According to r²SCAN+D3(BJ), Ga7AlSe6S2 (P3m1) has a length of lattice vector a of 3.709 Å and a unit-cell parameter c of 31.93 Å.

According to DFT (PBEsol), a (110) slab of Cu1 Pt3 (film thickness ~10 Å, {100}-oriented with respect to the parent cubic axes) has a length of lattice vector a of 3.861 Å, a b of 7.598 Å, a mean nearest-neighbor separation of 2.638 Å and a z_max − z_min of the atomic positions of 7.648 Å.

According to r2SCAN meta-GGA, Ge2 La2 O1 Y2 (I4/mmm, #139) has a length of lattice vector a of 4.571 Å and a unit-cell parameter c of 16.37 Å.

According to r2SCAN meta-GGA, the point defect Al_Sc (site 3 of 3) in In1 N6 Sc5 (P2/m, #10) (1 of 10 replaced) has a length of lattice vector a of 5.528 Å, a b of 3.195 Å, a unit-cell parameter c of 7.766 Å, a mean dopant-site bond length (CN = 6) of 2.174 Å and a ΔV_atom/V_atom of -2.090 %.

According to r2SCAN meta-GGA, Ir substituting for Pt (next to 1 Al, 7 Ni and 4 Pt) in Pt6Ni5Al (C2/m) (8.33% Ir) has a length of lattice vector a of 13.02 Å, a b of 5.460 Å, a unit-cell parameter c of 4.487 Å, a mean dopant-site bond length (CN = 12) of 2.641 Å and a ΔV_atom/V_atom of -0.314 %.

At the r2SCAN meta-GGA level, VIr8Ni2 (C2/m) shows a length of lattice vector a of 13.58 Å, a b of 3.783 Å, a unit-cell parameter c of 6.000 Å, a mass density of 19.10 g/cm3, a mean nearest-neighbor separation of 2.635 Å and an interaxial angle β in the conventional cell of 105.8 deg.

At the r2SCAN meta-GGA level, the point defect S_Te in Cd2 Hg1 Se2 Te1 (Imm2, #44) (1 of 5 replaced) shows a length of lattice vector a of 4.419 Å, a b of 4.420 Å, a unit-cell parameter c of 18.66 Å, a mean dopant-site bond length (CN = 4) of 2.577 Å and a ΔV_atom/V_atom of -2.162 %.

At the r²SCAN+D3(BJ) level, the point defect Br_S (site 3 of 3) in In2 S3 Sb2 Te3 (R3m, #160) (1 of 12 replaced) shows a length of lattice vector a of 4.073 Å, a unit-cell parameter c of 57.82 Å, a mean dopant-site bond length (CN = 3) of 2.918 Å and a ΔV_atom/V_atom of 1.814 %.

At the HSE06 hybrid DFT level, Cs3 H5 Mn1 (I4/mcm, #140) shows a length of lattice vector a of 8.390 Å and a unit-cell parameter c of 12.66 Å.

In experiments on Er1 Si1 Ti1 (P4/nmm), a = 4.003 Å (powder X-ray diffraction). According to DFT (PBEsol), Er1 Si1 Ti1 (P4/nmm, #129) has a length of lattice vector a of 3.982 Å, a unit-cell parameter c of 7.529 Å, a mass density of 6.765 g/cm3, a mean nearest-neighbor separation of 2.751 Å and a closest atom–atom distance of 2.662 Å.

According to HSE06 hybrid DFT, the point defect Ge_Bi in mullite-type Bi2Al4O9 (1 of 4 replaced) has a length of lattice vector a of 7.753 Å, a b of 8.016 Å, a unit-cell parameter c of 5.701 Å, a mean dopant-site bond length (CN = 4) of 1.935 Å and a ΔV_atom/V_atom of -1.046 %.

At the r2SCAN meta-GGA level, the point defect Ga_Pt (site 5 of 7) in Ag5 Pt7 (Cm, #8) (1 of 21 replaced) shows a length of lattice vector a of 9.332 Å, a b of 2.778 Å, a unit-cell parameter c of 14.96 Å, a mean dopant-site bond length (CN = 12) of 2.821 Å and a ΔV_atom/V_atom of 0.007 %.